compound & symmetry & system & method & remark & result & measured \\
\hline
trigonal Al1 Ga2 P3 & P3m1 & on the lattice of AlGa2As3 & PBEsol & - & theoretical energy band gap 1.09 eV & - \\
monoclinic Ge1 O8 Si1 Sn2 & C2 & +1.5% biaxial strain in the (100) plane & PBEsol & - & electron band mass 0.47 mₑ & - \\
cubic Al1 Pd1 Y1 Zn1 & F$\bar{4}$3m & on the lattice of ScPdZnAl & MACE-MPA-0 (machine-learned potential) & without LO-TO splitting & highest Γ-point phonon frequency 268 1/cm & - \\
orthorhombic Ba2 Bi1 O6 Ta1 & Pmm2 & - & vdW-DF-C09 & doubtful & hole conductivity effective mass (directional harmonic mean) 1.032 mₑ & - \\
tetragonal Nb4 Si1 W1 & P4/mcc & - & MACE-MPA-0 (machine-learned potential) & without LO-TO splitting & highest Γ-point phonon frequency 293 1/cm & - \\
rhombohedral Li8 O6 Sn1 & R$\bar{3}$ & +1% biaxial strain in the (10-10) plane & PBEsol & - & strain energy E$_s$ 0.811 meV atom⁻¹; mean in-plane stress (negative in compression) 1.965 GPa & - \\
Nb1 S3 Se1 W1 & - & 2D form, -0.75% uniaxial strain in its plane, at right angles to a shortest lattice vector & PBE & - & length of lattice vector a 3.312 angstrom; length of lattice vector b 5.694 angstrom; average nearest-neighbor distance 2.451 angstrom; thickness t measured between outermost atomic centres 3.285 angstrom; distance from niobium to the closest atom in its first coordination shell 2.450 angstrom; longest Nb–X distance (X = first-shell neighbor) 2.594 angstrom & - \\
cubic Al1 Pd1 Zn1 & F$\bar{4}$3m & - & MACE-MPA-0 (machine-learned potential) & - & V/N 17.5 A^3/atom & - \\
RuCo & Pm & - & AM05 & doubtful: it includes the strain energy of another functional's geometry & E$_{form}$ 0.17 eV per atom & - \\
orthorhombic P1 Rb6 Sb1 Te8 & Amm2 & - & PET-OMat-S (machine-learned potential) & without LO-TO splitting & highest Γ-point phonon frequency 336 1/cm & - \\
hexagonal Cr1 N2 Ti1 & P$\bar{6}$m2 & - & PBE & - & V/N 10.4 A^3/atom & - \\
Ge1 Sb2 Te4 & - & 2D form, -2% biaxial strain in its plane & rSCAN & - & strain energy E$_s$ 7.279 meV atom⁻¹; mean in-plane 2D stress (positive = tensile) -2.664 N/m & - \\
orthorhombic Bi2 Nb1 Ta1 & Imm2 & - & PET-MAD-S 1.6+D3(BJ) (machine-learned potential) & - & V/N 22.5 A^3/atom & - \\
trigonal As1 Au3 Cl1 Cs1 & P3m1 & - & HSE06@PBE & - & theoretical energy band gap 1.07 eV & - \\
FeNbS4 & P-6m2 & - & vdW-DF2 & - & mean density of states in a window of roughly ±0.2 eV centred on E$_F$ 0.696 states/eV per atom; spin polarisation of the electronic states near the Fermi level -16.49 %; maximum site-projected spin moment 1.583 Bohr magnetons & - \\
tetragonal BaTiO3 & P4mm & +3% biaxial strain in the (110) plane & LDA & - & strain energy E$_s$ 21.18 meV atom⁻¹; mean in-plane stress (negative in compression) 8.524 GPa & - \\
monoclinic Au2 Cs1 Sc3 Te6 & C2/m & +0.75% uniaxial strain along [010] & LDA & - & strain energy E$_s$ 0.222 meV atom⁻¹; uniaxial stress σ (positive in tension) 0.349 GPa & - \\
In2GaAlAs4 & Cm & - & GW (G0W0@PBEsol) & - & theoretical energy band gap 0.87 eV & - \\
PdNiGe2 & Pmc21 & -2.25% uniaxial strain along [010], other dimensions held & PW91 & - & mean density of states in a window of roughly ±0.2 eV centred on E$_F$ 0.245 states/eV per atom & - \\
orthorhombic Al1 As1 B1 N1 & Pmm2 & - & PBE+D3(BJ) & - & V/N 12.1 A^3/atom & - \\
cubic Pd & Fm$\bar{3}$m & - & PBE & - & mass per unit volume 11.53 g/cm^3; average nearest-neighbor distance 2.788 angstrom; length of lattice vector a 3.943 angstrom; average nearest-neighbor distance at the 12-coordinate Pd site 2.788 angstrom & density 12 g/cm³ (near STP), a = 3.89 Å (cubic) \\
rocksalt YS & Fm$\bar{3}$m & - & LDA & without LO-TO splitting & highest Γ-point phonon frequency 310 1/cm & - \\
hexagonal Ag1 As1 Eu1 & P6$_3$/mmc & - & CHGNet 0.3.0 (machine-learned potential) & - & V/N 24.0 A^3/atom & volume 23.86 Å³/atom (diffraction) \\
orthorhombic Al2 N3 Ti1 & Pmmn & - & MACE-MPA-0 (machine-learned potential) & - & V/N 8.9 A^3/atom & - \\
hexagonal Cs1 I3 Mn1 & P6$_3$/mmc & - & r2SCAN & - & length of lattice vector a 8.286 angstrom; cell parameter along the c axis 6.946 angstrom; mass per unit volume 4.572 g/cm^3; average nearest-neighbor distance 3.156 angstrom; distance from manganese to the closest atom in its first coordination shell 2.909 angstrom; longest Mn–X distance (X = first-shell neighbor) 2.909 angstrom & a = 8.18, c = 6.95 Å (single crystal, X-ray diffraction) \\
InSb-I & - & - & LDA & - & V/N 33.5 A^3/atom & volume 34.12 Å³/atom (diffraction) \\
rhombohedral C1 N1 Ti1 V1 & R3m & on the lattice of TiNbCN & LDA & - & mean density of states in a window of roughly ±0.2 eV centred on E$_F$ 0.493 states/eV per atom; Fermi velocity averaged over the Fermi surface 3.735 10⁵ m/s & - \\
CePtIn & P-62m & +0.5% biaxial strain in the (0001) plane & SCAN & - & mean density of states in a window of roughly ±0.2 eV centred on E$_F$ 1.103 states/eV per atom & - \\
trigonal Mg6 S5 Se1 & P3m1 & - & PBEsol & - & E$_{form}$ -1.38 eV per atom & - \\
HfTi3Si8 & Amm2 & - & PBE & doubtful: it includes the strain energy of another functional's geometry & E$_{form}$ -0.55 eV per atom & - \\
hexagonal Mn3 Si1 W2 & P6$_3$/mmc & -1.2% uniaxial strain along [0001] & PBEsol & - & length of lattice vector a 4.750 angstrom; cell parameter along the c axis 7.556 angstrom; mass per unit volume 12.61 g/cm^3; average nearest-neighbor distance 2.448 angstrom; distance from silicon to the closest atom in its first coordination shell 2.360 angstrom; longest Si–X distance (X = first-shell neighbor) 2.360 angstrom & - \\
orthorhombic Cu1 S1 & Pmmn & - & rVV10 & - & mean density of states in a window of roughly ±0.2 eV centred on E$_F$ 0.592 states/eV per atom; Fermi velocity averaged over the Fermi surface 4.198 10⁵ m/s & - \\